Computed values

compound; symmetry; system; functional; remark; result; experiment
AlAg; P-6m2; +1.6% biaxial strain in the (0001) plane; PET-OMat-S (machine-learned potential); -; volume 17 Å³ per atom; unstrained AlAg (R-3m): volume 17.18 Å³/atom (diffraction)
CdZn3O4; P1; P1 order with 42% unlike pairs; WC; -; energy relative to the Cm order -0.005 meV/atom; -
Sn2WS3Se3; P3m1; -; LDA; -; volume 21 Å³ per atom; -
cubic STO; -; +3% biaxial strain in the (001) plane; PBEsol; -; calculated band gap 1.7 eV; unstrained SrTiO3 (Pm-3m): band gap 3.2 eV (298 K)
Cu2TeSe; P-6m2; -3% biaxial strain in the (0001) plane; MACE-MPA-0 (machine-learned potential); "doubtful: it relaxed to a cell whose proportions differ from the given one's by over 8%; without LO-TO splitting"; top optical phonon 139 cm⁻¹; -
GeSiO4; C2; -1% uniaxial strain along [001]; PBEsol; -; calculated band gap 4.1 eV; -
Mn4CuFeO8; F-43m; -; PBE; not the ground state; net moment 0.9 μB per atom; -
wurtzite gallium antimonide; P6_3mc; -1.5% uniaxial strain along [0001]; PBEsol; -; lowest optical phonon at the zone centre (negative if imaginary) 28.79 cm⁻¹; -
rhombohedral antimony; -; +0.75% biaxial strain in the (0001) plane; WC; doubtful; density of states within about 0.2 eV of the Fermi level 0.072 states/eV per atom; -
9R lithium metal; R-3m; +1% uniaxial strain along [0001]; PET-MAD-S 1.6 (machine-learned potential); without LO-TO splitting; top optical phonon 267 cm⁻¹; -
B4N3P; P-6m2; -; LDA; -; "elastic constant C13 -0.39 GPa; elastic constant C33 29.82 GPa; elastic constant C44 5.54 GPa; Poisson's ratio (Hill average) 0.251"; -
InSc5N6; Cmmm; -; AM05; -; calculated band gap 0.3 eV; -
MnMgF4; Cmmm; +3% uniaxial strain along [010]; LAK; -; net moment 0.8 μB per atom; -
HfWAl2N4; P3m1; on the lattice of Cr2WHfN4; PBEsol; -; calculated band gap 0.0 eV; -
tantalum nitride; P6_3/mmc; -; LAK; -; "density of states within about 0.2 eV of the Fermi level 0.232 states/eV per atom; mean Fermi velocity 5.258 10⁵ m/s"; -
Ca2Cl3Br; P3m1; -; PBE+D4; -; mean electron mass 1.02 electron masses; -
ferroelectric LiTaO3; R3c; -; LDA; -; "elastic constant C33 284.8 GPa; elastic constant C44 101.6 GPa"; C33 275 GPa (trigonal, single crystal, constant electric field), C44 94 GPa (single crystal, 298 K)
SbBN2; R3m; -; MACE-MPA-0 (machine-learned potential); -; energy of formation 0.3 eV per atom; -
TaHfN2; P-3m1; -; PBE; doubtful: it includes the strain energy of another functional's geometry; energy of formation -1.1 eV per atom; -
germanium nitride; I-43d; -; LDA; -; volume 11 Å³ per atom; -
zinc-blende GaN; F-43m; -1.2% biaxial strain in the (110) plane; PBE; -; calculated band gap 1.5 eV; unstrained GaN (cubic, F-43m): band gap 3.3 eV
Al3Rh; Pm-3m; -; PBE; -; "density of states within about 0.2 eV of the Fermi level 0.329 states/eV per atom; shear modulus (Hill average) 45.43 GPa; Young's modulus (Hill average) 122.8 GPa; elastic constant C11 203.5 GPa; elastic constant C12 104.5 GPa; elastic constant C44 42.90 GPa"; -
NaAuC2N2; R-3; +1% biaxial strain in the (0001) plane; r2SCAN+D4; -; "energy relative to the unstrained cell 0.184 meV/atom; mean in-plane stress, positive in tension 0.319 GPa"; -
NiPtCo; Imm2; -1% biaxial strain in the (001) plane; PBE; -; "longest distance from Pt to its first shell of neighbours 2.626 Å; strain normal to the (001) plane 0.867 %"; -